Simulation summary

With VASP (PBEsol with hybrid band edges), we obtain for (Be, O)-codoped GaAs (10^19 and 10^17.5 cm⁻³, respectively) grown at 600 °C and an anion share of 0.3 a log₁₀ of the free-hole density nh in cm⁻³ of 18.99, an acceptor depth of 0.0202 eV, a base-10 logarithm of the compensating charge per cubic centimeter of 17.49 and a chemical-potential supersaturation of 1.67 eV.
With DFT (r2SCAN), we obtain for ilmenite NaSbO3 in R-3 a volume of 13 Å³/atom. As measured, it has a volume of 12.92 Å³/atom (diffraction).
With VASP (PBE, initial state), we obtain for H–Si(NH)–CH2–Si–OCH3 dimers at +1.5% strain a N 1s CLS of -0.38 eV and a ΔBE(Si 2p, right atom) of 0.54 eV.
With DFT (PBE), we obtain for L12 NbRh3 a volume of 15 Å³/atom. Experiment gives it a volume of 14.34 Å³/atom (diffraction).
With DFT (r2SCAN), we obtain for KSiBO4 in P312 a net magnetization of 0.0 μB/atom.
Calculations on AgS(311) surface in Fm-3m, #225 with DFT (r2SCAN) (remark: perhaps lowered by a distortion) yield a surface energy γ of 0.5 J/m².
Calculations on PbSnP2S6 in P2_1, #4 with DD-RSH-CAM yield a calculated fundamental gap at the DD-RSH-CAM level of 2.53 eV.
Calculations on diamond NV⁻ (cap Ge, ε = (+2, +1, 0)%, [¹³C] = 0.57%) with r2SCAN with core polarisation yield a C-13 Fermi contact constant AFC at C1 of 152 MHz.
Calculations on Ga2SiO5 in P-1, #2 with DFT (PBEsol) yield a calculated band-gap energy of 3.6 eV.
Calculations on high-temperature monoclinic BiPO4 with DFT (r2SCAN) yield a ρ of 6.19 g/cm3, a signed distance to the hull of all other phases (positive above) of -90 meV atom⁻¹ and an atomization energy per atom of 4.93 eV/atom. In the lab, it shows a density of 6.323 g/cm³.
With DFT (r2SCAN), we obtain for PdAl12(061) surface in Cmmm, #65 a work function of 4.2 eV.
Calculations on WSe2 with Nb impurities at 10^17.1 cm⁻³, grown at 600 °C under conditions corresponding to 0.3 on a scale from anion-poor (0) to anion-rich (1) with VASP (PBEsol) yield a log₁₀ of the free-hole density nh in cm⁻³ of 17.02, a log₁₀ of the solute saturation concentration in cm⁻³ of 20.91 and a chemical-potential supersaturation of -1.19 eV.
With DFT (r2SCAN), we obtain for Mn3Fe6Ga3Ge2 in Cmcm, #63 a ρ of 7.46 g/cm3, a signed distance to the hull of all other phases (positive above) of 108 meV atom⁻¹, an atomization energy per atom of 3.90 eV/atom and a density of states at the Fermi level of 0.46 per eV per atom.
With DFT (r2SCAN), we obtain for Sc4Al8H in Amm2, #38 a formation enthalpy of -0.5 eV/atom.
With DFT (r2SCAN), we obtain for Pt2SnSb in Pmmn, #59 a net magnetization of 0.0 μB/atom.
Calculations on V6Au6Al2C3(0001) surface in P-3m1, #164 with DFT (r2SCAN) yield a work function of 5.1 eV.
Calculations on an interstitial C atom in ThNi in Pnma, #62 with DFT (r2SCAN) yield a C binding energy (one added atom) of -0.04 eV, a ΔV_rel(C_i) of 4.7 Å^3 and a change in the cell's net magnetic moment due to a single carbon interstitial of -2.05 μB.
Calculations on TiNbIr6 in P4/mmm, #123 with DFT (r2SCAN) yield a ρ of 18.46 g/cm3, a signed distance to the hull of all other phases (positive above) of -5 meV atom⁻¹, an atomization energy per atom of 7.47 eV/atom and a density of states at the Fermi level of 0.47 per eV per atom.
Calculations on Zr3Sn8O22 in C2/m, #12 with DFT (r2SCAN) yield a net magnetization of 0.0 μB/atom.
Calculations on H3CO–Si–Si–OH dimers with VASP (PBE, initial state) yield an O 1s CLS of 0.07 eV, a Si 2p binding energy shift of the left atom of 0.42 eV and a ΔBE(Si 2p, right atom) of 0.42 eV.
Calculations on Na2CdO2 in I4/mmm with r2SCAN+rVV10 yield a net magnetization of 0.0 μB/atom.
With DFT (r2SCAN), we obtain for O3-NaScO2 in R-3m, #166 a formation enthalpy of -3.1 eV/atom.
With DD-RSH-CAM, with the vacuum from r2SCAN+rVV10, we obtain for PbMgI4(100) surface in C2/m, #12 an IP (DD-RSH-CAM, most stable surface) of 6.44 eV and an electron affinity χ calculated with DD-RSH-CAM of 2.80 eV.
Calculations on KNdCuO3 in C2/m, #12 with DFT (r2SCAN) yield a ρ of 5.45 g/cm3 and a signed distance to the hull of all other phases (positive above) of -22 meV atom⁻¹.